monoclinic GeHf3O8 [C2/m, monoclinic] | r2SCAN meta-GGA | average volume per atom: 11.7 A^3/atom
cubic Ba2RuTaO6 [Fm-3m, cubic] | DFT (PBE) | density ρ: 7.986 g/cm3 | mean NN distance: 2.191 Å | cell parameter a: 8.157 Å | mean Ru-site bond distance (CN = 6): 2.069 Å
trigonal Mg2ZnO3 [P-3m1, trigonal], +1.6% uniaxial strain along [1-100], other dimensions held | DFT-LDA (remark: doubtful) | hole eff. mass (directional harmonic avg.): 1.177 m₀
trigonal WMoSe2Te2 [P3m1, trigonal] | rev-vdW-DF2 | formation energy per atom: -0.36 eV per atom
rhombohedral Li4Au2GaPb [R3m, rhombohedral] | DFT (PBE) | formation energy per atom: -0.46 eV per atom
TiZr3O8 [Amm2], on the lattice of HfZr3O8 | DFT (PBE) | mean NN distance: 2.019 Å | mean Ti-site bond distance (CN = 4): 1.973 Å
Tl2TaNbS5O [Pmmm], at 3 GPa | DFT (PBEsol) | distance from oxygen to the furthest atom in its first coordination sphere: 2.196 Å | volume change: -2.828 %
Hf3TiO8 [Immm], +0.75% biaxial strain in the (001) plane | DFT (PBEsol) | cell parameter a: 6.323 Å | lattice constant b: 6.778 Å | c lattice constant: 6.712 Å | density ρ: 8.212 g/cm3 | mean NN distance: 2.019 Å | shortest Ti–neighbor distance in the first coordination shell: 1.973 Å
tetragonal TlKPb2I6 [P4/mmm, tetragonal] | DFT (PBEsol) | computed band gap: 1.30 eV
SnSSe, nanosheet | DFT (PBEsol) (remark: without LO-TO splitting) | ω_max(Γ): 327 cm⁻¹
Rh | PET-OMat-S (machine-learned potential) | average volume per atom: 14.0 A^3/atom; vs experiment: volume = 13.75 Å³/atom (diffraction)
AlN, +0.75% biaxial strain in the (0001) plane | GW (G0W0 from PBE) | computed smallest direct gap: 5.684 eV; vs experiment: unstrained AlN (P63mc): band gap = 6.28 eV
zinc-blende CuCl [F-43m, cubic] | DFT-LDA | Poisson's ratio from the Hill-averaged bulk and shear moduli: 0.427 | longitudinal sound velocity vl (polycrystalline): 4.425 km/s | S-wave velocity of the polycrystalline material: 1.581 km/s | Debye temperature ΘD from the average sound velocity: 205.1 K; vs experiment: Poisson's ratio = 0.396 (zincblende, Hill average from single-crystal stiffnesses, ultrasonic pulse), longitudinal speed of sound = 3.512 km/s (zincblende, Hill average from single-crystal stiffnesses, ultrasonic pulse), transverse speed of sound = 1.456 km/s (zincblende, Hill average from single-crystal stiffnesses, ultrasonic pulse), Debye temperature = 240 K (sphalerite, 300 K)
AlGaSb2 [P3m1] | DFT-LDA (remark: without LO-TO splitting) | ω_max(Γ): 325 cm⁻¹
trigonal MoNbN [P3m1, trigonal] | PET-OMat-S (machine-learned potential) | Voigt–Reuss–Hill shear modulus: 79.49 GPa | Young's modulus (Voigt–Reuss–Hill average): 213.2 GPa | elastic stiffness constant C11: 350.3 GPa | elastic stiffness constant C12: 124.7 GPa | elastic stiffness constant C13: 171.3 GPa | elastic stiffness constant C33: 394.4 GPa
rhombohedral HfTiO4 [R-3m, rhombohedral], at 10 GPa | DFT (PBEsol) | cell parameter a: 3.452 Å | c lattice constant: 16.59 Å | density ρ: 8.450 g/cm3 | mean NN distance: 2.063 Å | shortest Hf–neighbor distance in the first coordination shell: 2.126 Å | distance from hafnium to the furthest atom in its first coordination sphere: 2.145 Å; vs experiment: HfTiO4 (Pbcn) at ambient pressure: density = 7.21 g/cm³
cubic SrTiO3, -1.5% biaxial strain in the (001) plane | WC | E_strain: 7.019 meV/atom | mean biaxial stress (tension positive): -6.385 GPa
2H-Ag, +1% uniaxial strain along [0001] | EAM (force field) | E_strain: 0.743 meV/atom | applied uniaxial stress (σ > 0 for tension): 1.384 GPa
orthorhombic SrAl2HfO6 [Imm2, orthorhombic], -4.5% uniaxial strain along [100] | DFT (PBEsol) | computed band gap: 4.03 eV
cubic perovskite PbHfO3 | DFT (PBE) | Voigt–Reuss–Hill shear modulus: 91.69 GPa | Young's modulus (Voigt–Reuss–Hill average): 233.0 GPa | elastic stiffness constant C11: 319.2 GPa | elastic stiffness constant C12: 94.13 GPa | elastic stiffness constant C44: 79.94 GPa
trigonal SnSi5C6 [P3m1, trigonal] | HSE06@PBE | computed band gap: 1.18 eV
rhombohedral Sc2CaHfO6 [R-3, rhombohedral], at 3 GPa | DFT (PBEsol) (remark: doubtful) | electron effective mass m*: 1.40 m₀
trigonal SiH [P-3m1, trigonal], -1% biaxial strain in the (0001) plane | r2SCAN meta-GGA (remark: doubtful) | hole eff. mass (directional harmonic avg.): 0.274 m₀
trigonal TaWAl10 [P312, trigonal] | EAM (force field) | elastic stiffness constant C44: 13.73 GPa | Poisson's ratio from the Hill-averaged bulk and shear moduli: 0.376 | longitudinal sound velocity vl (polycrystalline): 4.274 km/s | S-wave velocity of the polycrystalline material: 1.906 km/s | Debye temperature ΘD from the average sound velocity: 249.7 K
Zn2SeTe [R3m] | r2SCAN meta-GGA | formation energy per atom: -0.68 eV per atom
monoclinic WPtPd2Si4 [Pm, monoclinic] | DFT (PBE) | density ρ: 9.666 g/cm3 | mean NN distance: 2.490 Å | cell parameter a: 5.746 Å | lattice constant b: 3.274 Å | c lattice constant: 6.430 Å | lattice angle β of the conventional cell: 90.45 degrees
Li2HCl [R-3m], +2% uniaxial strain along [1-100] | DFT (PBEsol) | mean transverse normal strain: -0.523 %
rhombohedral PbZnSeTe [R3m, rhombohedral] | LAK | hole eff. mass (directional harmonic avg.): 0.444 m₀
rhombohedral Nb5Al2C3 [R-3m, rhombohedral], +0.75% biaxial strain in the (0001) plane | PET-OMAD-S (machine-learned potential) | E_strain: 1.337 meV/atom | mean biaxial stress (tension positive): 2.073 GPa
trigonal Ga2AlN3 [P3m1, trigonal] | DFT (PBEsol) | cell parameter a: 3.158 Å | c lattice constant: 15.37 Å | density ρ: 5.215 g/cm3 | mean NN distance: 1.920 Å | shortest Ga–neighbor distance in the first coordination shell: 1.934 Å | distance from gallium to the furthest atom in its first coordination sphere: 1.961 Å
fluorite-type CoSi2 [Fm-3m, cubic] | r2SCAN meta-GGA | DOS near EF (about ±0.2 eV): 0.321 states/eV per atom | mean Fermi speed: 7.912 10⁵ m/s
tetragonal PbCaRu2O6 [I-42m, tetragonal], -3% uniaxial strain along [100], other dimensions held | DFT (PBE) | DOS near EF (about ±0.2 eV): 0.548 states/eV per atom | electron spin polarization in an energy window around EF: -37.71 % | largest single-site spin moment (m_max): 0.891 Bohr magnetons | E_strain: 8.647 meV/atom | applied uniaxial stress (σ > 0 for tension): -7.511 GPa